V2CAs (P63/mmc): theory against experiment

Lattice constant c: calculated: BLYP 11.47 Å; LAK 11.35 Å; revTPSS 11.3 Å; vdW-DF-cx 11.29 Å; vdW-DF3-opt2 11.32 Å; AM05 11.3 Å; HSE06 11.15 Å; PBEsol 11.29 Å; r²SCAN 11.25 Å; LDA 11.19 Å; revPBE 11.46 Å; PBE0 11.14 Å; PBE+D3 11.28 Å; PBE 11.4 Å | lab: 11.3 Å (MAX phase); 11.39 Å (293 K, powder XRD)
Resistivity at 300 K: calculated: r²SCAN 29.25 μΩ cm; PBEsol 27.64 μΩ cm | lab: 64 μΩ cm (211 MAX phase, 300 K)
Band gap: calculated: PBEsol 0.00 eV; r²SCAN 0.00 eV; PBE 0.00 eV; HSE06 0.00 eV; PBEsol+DMFT 0.00 eV; WC 0.00 eV; MS2 0.00 eV; r2SCAN+rVV10 0.00 eV | lab: 0 eV (MAX phase, a metal, no gap)